Simulation summary

Q: What does DFT-r2SCAN give for GaHSnSr (P3m1)?
A: The cell volume per atom is 22 A^3/atom.
Measurements on it find a volume of 22.59 Å³/atom (diffraction).